Calculated properties

Formula & Symmetry & Case & Theory & Remark & Result & expt. \\
\hline
anatase TiO2 & I41/amd & - & r²SCAN & - & lattice parameter a 3.786 Å; c-axis lattice parameter 9.591 Å; ρ 3.858 g/cm3; mean NN distance 1.937 Å; mean nearest-neighbour (NN) distance of titanium for a coordination number of 6 1.954 Å & a = 3.784, c = 9.515 Å (anatase), density = 3.84 g/cm³ (anatase, theoretical density) \\
TaSe$_{2}$ (tantalum diselenide) & P$\bar{6}$m2, #187 & biaxial ε$_{∥}$ = -3%, (0001) plane & rVV10 & without LO-TO splitting & highest Γ-point phonon frequency 268 cm-1 & - \\
MgYCuP$_{2}$ & P3m1, #156 & - & r²SCAN & - & lattice parameter a 4.022 Å; c-axis lattice parameter 6.750 Å; ρ 4.191 g/cm3; mean NN distance 2.520 Å & - \\
CsGaS$_{2}$ & C2, #5 & - & GGA-PBEsol & - & calculated minimum direct energy gap 3.132 eV & - \\
Sc$_{2}$AsSe & P4/mmm, #123 & - & HSEsol & - & density of states N(E) averaged over approximately E$_{F}$ ± 0.2 eV 0.310 states/eV per atom; average v$_{F}$ 7.644 10⁵ m/s & - \\
ZrTiPt$_{2}$Si$_{2}$ & P$\bar{4}$m2, #115 & biaxial ε$_{∥}$ = -1.6%, (100) plane & GGA-PBEsol & - & E$_{strain}$ 8.722 meV/atom; ⟨σ$_{∥}$⟩ (tension positive) -5.077 GPa & - \\
Sn$_{7}$PbO$_{12}$ & P1, #1 & - & r²SCAN & - & average electron effective mass 0.97 mₑ & - \\
Sc$_{2}$Pd$_{2}$ZnAu & Amm2, #38 & - & PET-MAD-S 1.6 (machine-learned potential) & - & softest optical mode frequency at q = 0 (negative if unstable) 16.55 cm-1 & - \\
SrCa$_{3}$Sb$_{8}$ & Cm, #8 & - & vdW-DF-cx & - & average volume per atom 29 Å3/atom & - \\
CaAl$_{2}$S$_{4}$ (calcium thioaluminate) & R$\bar{3}$m, #166 & - & vdW-DF3-opt2 & - & stiffness matrix element C13 19.18 GPa; stiffness matrix element C33 52.95 GPa; stiffness matrix element C44 13.92 GPa; VRH Poisson's ratio 0.285 & - \\
VW2N3 & R32 & - & WC & - & density of states N(E) averaged over approximately E$_{F}$ ± 0.2 eV 0.516 states/eV per atom & - \\
HgZn$_{7}$S$_{6}$Te$_{2}$ & P3m1, #156 & biaxial ε$_{∥}$ = +2%, (0001) plane & r²SCAN & - & lattice parameter a 4.061 Å; c-axis lattice parameter 25.89 Å; ρ 4.965 g/cm3; mean NN distance 2.393 Å; shortest center-to-vertex distance in the Te coordination polyhedron 2.570 Å; d$_{max}$ from Te to its first coordination shell 2.645 Å & - \\
SrCu$_{2}$SiSe$_{2}$Te$_{2}$ & C2, #5 & - & GGA-PBEsol & doubtful & static k value 14 & - \\
TaNbC$_{2}$ & P$\bar{6}$m2, #187 & - & MACE-MPA-0 (machine-learned potential) & - & softest optical mode frequency at q = 0 (negative if unstable) 135.6 cm-1 & - \\
Cl (chlorine) & Cmce, #64 & at 4 GPa & PET-OMAD-S+D3(BJ) (machine-learned potential) & - & softest optical mode frequency at q = 0 (negative if unstable) 38.68 cm-1 & - \\
ZrRh$_{2}$Pd & P4/mmm, #123 & constrained to the TiRh$_{2}$Pd lattice & r²SCAN & - & ρ$_{0λ}$ within the basal plane 7.340 10⁻¹⁶ Ω m²; ρλ along the c-axis 8.151 10⁻¹⁶ Ω m² & - \\
CoAlSi & F$\bar{4}$3m, #216 & - & N12 & - & softest optical mode frequency at q = 0 (negative if unstable) 297.0 cm-1 & - \\
InTaO$_{4}$ (indium tantalate) & Cmmm, #65 & sheared by +3% between the [010] and [100] axes & GGA-PBEsol & without LO-TO splitting & highest Γ-point phonon frequency 791 cm-1 & unstrained InTaO4 (P2/c): highest zone-centre phonon = 829 cm⁻¹ (powder, Raman scattering) \\
InAl$_{2}$NAs$_{2}$ & I$\bar{4}$m2, #119 & biaxial ε$_{∥}$ = +3%, (001) plane & GGA-PBEsol & - & softest optical mode frequency at q = 0 (negative if unstable) 56.95 cm-1 & - \\
Pd$_{5}$Co & P4/mmm, #123 & - & PET-OMat-S (machine-learned potential) & not the ground state & bulk modulus B 156 GPa & - \\
TlGaF$_{4}$ & P4/mmm, #123 & - & DD-RSH-CAM & - & calculated bandgap 7.5 eV & - \\
Cd2SnPbGe2P2As2 & P1 & +1.6% biaxial strain in the (100) plane & MACE-MPA-0 (machine-learned potential) & - & E$_{strain}$ 1.744 meV/atom; ⟨σ$_{∥}$⟩ (tension positive) 0.658 GPa & - \\
Nb$_{3}$B$_{4}$ & Immm, #71 & biaxial ε$_{∥}$ = -1.6%, (100) plane & r2SCAN+SOC & - & density of states N(E) averaged over approximately E$_{F}$ ± 0.2 eV 0.268 states/eV per atom; E$_{strain}$ 10.89 meV/atom; ⟨σ$_{∥}$⟩ (tension positive) -10.75 GPa & - \\
W$_{2}$NbSi$_{6}$ & Fmmm, #69 & - & rMS-RPBEl & - & density of states N(E) averaged over approximately E$_{F}$ ± 0.2 eV 0.267 states/eV per atom & - \\
YScCu2Ga2 & P-3m1 & at 9 GPa & vdW-DF3-opt1 & - & average volume per atom 16 Å3/atom & - \\
KBiSeTe & R3m, #160 & - & PET-MAD-S 1.6 (machine-learned potential) & without LO-TO splitting & highest Γ-point phonon frequency 143 cm-1 & - \\
LaHg$_{3}$Al & I4mm, #107 & - & MACE-MPA-0 (machine-learned potential) & - & shear modulus (VRH average) 16.48 GPa; Hill-averaged Young's modulus 45.37 GPa; stiffness matrix element C11 73.33 GPa; stiffness matrix element C12 49.98 GPa; stiffness matrix element C13 56.64 GPa; stiffness matrix element C33 79.49 GPa & - \\
MgHgZn2Se4 & P3m1 & - & r²SCAN & without LO-TO splitting & highest Γ-point phonon frequency 312 cm-1 & - \\
Ti$_{4}$C$_{2}$GeAl & P$\bar{6}$m2, #187 & - & SCAN & doubtful: it includes the strain energy of another functional's geometry & enthalpy of formation -0.9 eV per atom & - \\
ZnLuNO & Pmma, #51 & - & r2SCAN+D4 & without LO-TO splitting & highest Γ-point phonon frequency 556 cm-1 & - \\
HfNb5Pd2 & Immm & +1% biaxial strain in the (100) plane & r²SCAN & - & average volume per atom 18 Å3/atom & - \\
full-Heusler TiFe$_{2}$Si & - & - & PET-OMat-S (machine-learned potential) & - & enthalpy of formation -0.7 eV per atom & - \\